Simulation summary

Calculations on the neutral Ca_Pt defect (4-fold site) in calcium rhodium platinum silicide (Ca2RhPt3Si4) (P-4m2) (40-atom cell, from the pure elements) with r2SCAN yield a defect formation enthalpy ΔHf of 3.62 eV.
Calculations on MoTaS3Se (P-3m1) with optB88-vdW yield a DOS near EF (about ±0.4 eV) of 0.333 states/eV per atom.
With HSE06, we obtain for the (1 1 0) surface of HfPd4Zn5 intermetallic (P4/mmm) (4.4 Å film) a vacuum work function of 4.37 eV.
With r2SCAN, we obtain for Bi3SbSeTe5 (Imm2) an E_f of -0.04 eV/atom.
With HSE12, we obtain for the (10-10) surface of cesium potassium iodide (Cs2KI3) (P-3m1) (13.6 Å film) an ionization potential (IP) of 6.17 eV.
Calculations on the neutral C_i defect in scandium hafnium nitride (Sc2Hf2N3) (P-1) (28-atom cell) with HSE06 yield a DOS near EF (about ±0.4 eV) of 0.232 states/eV per atom.
Calculations on the neutral Rh_i defect in Rh (27-atom cell, from the pure elements) with MEAM (force field) yield a defect formation enthalpy ΔHf of 12.78 eV.
With rVV10, we obtain for the Na_Se defect (site 2 of 2) in epsilon-InSe (1 in 16) (remark: doubtful) a calculated largest energy gap near the Fermi level of 0.306 eV. Measurements on undoped InSe (P-6m2) find a band gap of 1.31 eV (4 K, near-band-edge photoluminescence peak).